DFT results

| Compound | Space group | Case | Theory | Remark | Result | experiment |
|---|---|---|---|---|---|---|
| Hf5Co | P4/mmm | - | r2SCAN+rVV10 | - | atomic volume 19.7 Å³ per atom | - |
| B2NP | No. 122 | at p = 6 GPa | DFT (LDA) | - | atomic volume 8.1 Å³ per atom | - |
| Sc2GeSb2Te7 | P-3m1 | - | r2SCAN+rVV10 | - | a-axis lattice constant 4.200 Å; cell length c 24.17 Å; crystallographic density Dx 5.841 g/cm³; avg. NN distance rNN 2.947 Å; shortest Te nearest-neighbour distance 2.844 Å; longest Te bond length in the first coordination shell 3.152 Å | - |
| cubic inverse perovskite Ca3GeO | - | - | DFT-PBEsol | - | atomic volume 20.4 Å³ per atom | volume 21.14 Å³/atom (diffraction) |
| cristobalite-type AlPO4 | No. 82 | -1% equibiaxial strain in (001) | r2SCAN+rVV10 | - | atomic volume 14.6 Å³ per atom | unstrained AlPO4 (P3221): volume 12.88 Å³/atom (298 K, diffraction) |
| ordered Mg0.6Zn0.4S | No. 119 | - | M05-2X | - | calculated smallest direct gap 5.988 eV | - |
| MgCN2 | R-3m | +0.5% uniaxial strain along [0001] | G0W0+BSE | - | exciton binding energy (lowest direct state) 1.493 eV; refractive index at 589 nm including excitonic effects 1.814 | - |
| AuAgBa2O4 | No. 12 | - | DFT (r2SCAN) | doubtful | mh* (harmonic average over directions) 1.444 m₀ | - |
| AlIrRuHf | No. 216 | +2% [111] uniaxial strain | MACE-MPA-0 (machine-learned potential) | - | lowest optical-branch frequency at the BZ center (negative for an imaginary mode) 149.0 cm^-1 | - |
| WVTi | No. 156 | - | WC | - | calculated E_gap 0.00 eV | - |
| Sn8AuAg | No. 21 | - | vdW-DF-cx | doubtful: it includes the strain energy of another functional's geometry | formation energy per atom -0.08 eV per atom | - |
| Zn4YBa | No. 71 | - | HISS | doubtful: it relaxed to a cell whose proportions differ from the given one's by over 8% | D(E) averaged from about 0.2 eV below to about 0.2 eV above EF 0.617 states/eV per atom | - |